Computed values

InSr2PO6 (Fm-3m, #225), (110) surface, 8.2 Å film by HSE06@PBE -> calculated E_g (direct) 1.728 eV
TiO2-B, (110) surface, 10.6 Å film by DFT (LDA) -> calculated E_g (direct) 2.857 eV [measured: bulk TiO2 (anatase, I41/amd): smallest direct gap 3.98 eV (experiment quoted from earlier work)]
cubic Na3SbS4, (001) surface, 10.7 Å film by HSE06@PBE -> calculated E_g (direct) 3.172 eV
rhombohedral Al4C3, (11-20) surface, 5.0 Å film by hybrid DFT (HSE06) -> calculated E_g (direct) 1.071 eV
r-BN by DFT (PBE) -> calculated E_g (direct) 4.671 eV [measured: BN (hexagonal (h-BN), P63/mmc): smallest direct gap 6.45 eV (film, doped, 300 K, photocurrent excitation spectroscopy)]
CdHgZnS3 (Cm), (010) surface, 4.1 Å film by PBE+D3 -> calculated E_g (direct) 2.244 eV
alpha-cristobalite-like CO2, (100) surface, 6.0 Å film by PBE0@PBE -> calculated E_g (direct) 7.663 eV
zinc-blende SnC, (110) surface, 7.2 Å film, hydrogen-capped by HSE06@PBE -> calculated E_g (direct) 2.974 eV
Cd2SbPS6 (Cm, #8), 2D form, 1 layer by GLLB-SC -> calculated E_g (direct) 2.944 eV
low cristobalite (SiO2), (100) surface, 7.6 Å film by DFT (PBE) -> calculated E_g (direct) 5.608 eV [measured: bulk SiO2 (P42/mnm): optical gap 8.75 eV (single crystal, 290 K, optical absorption threshold)]
2H-ZnSe, (11-20) surface, 8.1 Å film by PBEsol+D3(BJ) -> calculated E_g (direct) 2.119 eV [measured: bulk ZnSe (wurtzite, P63mc): band gap 2.8 eV (300 K, direct)]
Si3C2Ge (C2221, #20), (110) surface, 4.5 Å film by HSE06@PBE (remark: doubtful: the gap is so narrow that the bands may be crossed or inverted) -> calculated E_g (direct) 0.376 eV